We ran PBEsol+DMFT on VC₂ [P6/mmm, No. 191] (on the lattice of VB2) and found that its theoretical band gap Eg is 0.00 eV.

When CaNi₄SiP₂ [P4/mmm, No. 123] is calculated with MS-B86bl, the E_form is -0.62 eV/atom.

When Ti₃Te₅Se [P31m, No. 157] is calculated with LDA (remark: doubtful: it includes the strain energy of another functional's geometry), the mixing enthalpy with respect to P-3m1 TiTe₂ and P-3m1 TiSe₂ is 4.281 meV atom⁻¹.

Experiment gives Mg0.25Zn0.75O (alloy, P63mc) a band gap of 3.83 eV (film, optical absorption). We ran MN15 on ordered Mg₀.₂₅Zn₀.₇₅O [P-43m, No. 215] (-3% uniaxial strain along [001]) and found that its theoretical band gap Eg is 4.74 eV.

When TiSiC₂ [P-4m2, No. 115] (at 1.5 GPa) is calculated with LDA, the mean atomic volume is 11.3 Å3/atom.

We ran PET-OMAD-S+D3(BJ) (machine-learned potential) on RbMgAgTe₂ [I-4m2, No. 119] and found that its elastic modulus C44 is 12.64 GPa, its Poisson's ratio νH in the Hill approximation is 0.282, its polycrystalline longitudinal elastic wave velocity vl is 2.995 km s⁻¹, its transverse acoustic velocity vT in polycrystalline form is 1.649 km s⁻¹ and its Debye characteristic temperature from elastic data is 179.4 K.

Experiment gives KScS2 (R-3m) a volume of 22.76 Å³/atom (292 K, diffraction). When KScS₂ [R-3m, No. 166] is calculated with r²SCAN, the mean atomic volume is 23.1 Å3/atom.

When Ti₆SnTe₂ [P-62m, No. 189] is calculated with r²SCAN, the mean atomic volume is 18.9 Å3/atom.

When Y₅LuN₆ [C2/m, No. 12] is calculated with PET-MAD-S 1.6 (machine-learned potential), the G_VRH is 124.1 GPa, the E_VRH is 291.6 GPa, the Poisson's ratio νH in the Hill approximation is 0.175, the polycrystalline longitudinal elastic wave velocity vl is 6.851 km s⁻¹, the transverse acoustic velocity vT in polycrystalline form is 4.301 km s⁻¹ and the Debye characteristic temperature from elastic data is 578.0 K.

Experiment gives InN (P63mc) a volume of 15.39 Å³/atom (diffraction). We ran PBEsol on InN [P-6m2, No. 187] and found that its mean atomic volume is 13.0 Å3/atom.

When Ti₂CuAl₅ [P4/mmm, No. 123] is calculated with PBEsol (remark: without LO-TO splitting), the highest-frequency Γ mode without LO–TO splitting is 352 cm-1.

We ran SevenNet-l3i5 (machine-learned potential) on TaNb₂Rh₃ [P4/mmm, No. 123] and found that its lowest ω_opt(Γ) (< 0 if imaginary) is 51.07 cm-1.